GeO8Si3 in C2/m, monoclinic, (100)-plane biaxial strain: -0.5%
functional: HSE06@PBE
calculated minimum vertical band gap: 6.021 eV

S3SeSn2 in P3m1, trigonal, ε_biax = +2% in the (0001) plane, all other strains zero
functional: PBE0@PBE
calculated minimum vertical band gap: 2.545 eV

cuprite Cu2O, -1.5% [111] uniaxial strain
functional: HSE06+D3(BJ)
calculated minimum vertical band gap: 2.095 eV
measured: unstrained Cu2O (Pn-3m): band gap 2.1 eV (direct)

Mg3Zn3Al4N8 in C2
functional: r2SCAN
calculated minimum vertical band gap: 2.681 eV

HfPtS4 in P2/m
functional: HSE06@PBE
calculated minimum vertical band gap: 1.733 eV

HfO4Sn in Cmmm, orthorhombic, uniaxial ε_[100] = +2.4%, ε_⊥ = 0
functional: r2SCAN
calculated minimum vertical band gap: 2.836 eV

Ca2O6SnTi in P4/mmm, tetragonal
functional: PBE
calculated minimum vertical band gap: 2.516 eV

PbFCl-type BaBrH
functional: vdW-DF-cx
calculated minimum vertical band gap: 3.339 eV

Al3As3In2P2 in Imm2, orthorhombic, constrained to the Ga2Al3P2As3 lattice
functional: HSE06
calculated minimum vertical band gap: 2.029 eV

HfSn3O8 in I-42m, at 7.5 GPa
functional: r2SCAN+rVV10
calculated minimum vertical band gap: 2.922 eV

MoO9W2 in Cmmm, orthorhombic, ε_biax = +3% in the (100) plane, all other strains zero
functional: HSE06@PBE
calculated minimum vertical band gap: 2.538 eV

Hf2SnPtS8 in P2/m, -1.6% uniaxial strain along [100]
functional: PBE+D3(BJ)
calculated minimum vertical band gap: 0.751 eV

MoTeSe in R3m
functional: GW (G0W0 from PBE)
calculated minimum vertical band gap: 1.710 eV

tetragonal BiBrO in P4/nmm, tetragonal, +1.5% [100] uniaxial strain
functional: rev-vdW-DF2
calculated minimum vertical band gap: 2.222 eV
measured: unstrained BiBrO (P4/nmm): smallest direct gap 3.0 eV (293 K, optical absorption)

PbCdTe2 in R-3m
functional: r2SCAN
remark: doubtful: the gap is so narrow that the bands may be crossed or inverted
calculated minimum vertical band gap: 1.313 eV

PdSeO3, sheet
functional: LDA
calculated minimum vertical band gap: 1.375 eV

OZn in P4/mmm, tetragonal, (001)-plane biaxial strain: -3%
functional: HSE06
calculated minimum vertical band gap: 3.889 eV
measured: unstrained OZn (wurtzite, P63mc): band gap 3.4 eV (300 K)

PbSSeSn in R3m, rhombohedral, (0001)-plane biaxial strain: -0.8%
functional: LAK
remark: doubtful: it relaxed to a cell whose proportions differ from the given one's by over 8%
calculated minimum vertical band gap: 1.181 eV

S4SiSn in I-4, tetragonal
functional: LDA
calculated minimum vertical band gap: 2.130 eV

AlGaSb2 in P-4m2, tetragonal
functional: PBE
calculated minimum vertical band gap: 0.544 eV

InN4Sc3 in R-3m, rhombohedral, external pressure of 20 GPa
functional: vdW-DF-cx
calculated minimum vertical band gap: 1.567 eV

GaInN2 in R3m, rhombohedral
functional: GW (G0W0 from PBE)
calculated minimum vertical band gap: 0.806 eV
measured: In0.5Ga0.5N (alloy, wurtzite, P63mc): band gap 1.75 eV (film, 295 K, optical absorption)

CsF6Pb2Tl in R3, rhombohedral
functional: PBE0@PBE
calculated minimum vertical band gap: 5.835 eV

AsGa4PSb2 in Cm, monoclinic, (001)-plane biaxial strain: +1.6%
functional: GW (G0W0 from PBE)
remark: doubtful: the step to a band edge, which was taken from another method's bands, may not hold here
calculated minimum vertical band gap: 0.813 eV

Si5Sn in P3m1, trigonal, (0001)-plane biaxial strain: +1.2%
functional: r2SCAN
calculated minimum vertical band gap: 0.585 eV

H2O4Se in P212121, orthorhombic, -0.5% [010] uniaxial strain
functional: HSE06@PBE
calculated minimum vertical band gap: 5.730 eV

F6PtZn in R-3, rhombohedral, +0.5% [11-20] uniaxial strain
functional: HSE06@PBE
calculated minimum vertical band gap: 4.326 eV

Al2GaInN4 in Cm, monoclinic
functional: r2SCAN
calculated minimum vertical band gap: 2.186 eV

Ga2S4Zn in P-42m, tetragonal
functional: HSE06@PBE
calculated minimum vertical band gap: 3.208 eV

Hf3O8Si in Pmm2, orthorhombic
functional: PBE
calculated minimum vertical band gap: 2.793 eV

Mg3O4Zn in P4/mmm, tetragonal
functional: PBE+D2
calculated minimum vertical band gap: 3.294 eV

Al5As6Ga in P3m1, trigonal
functional: TPSS
calculated minimum vertical band gap: 1.359 eV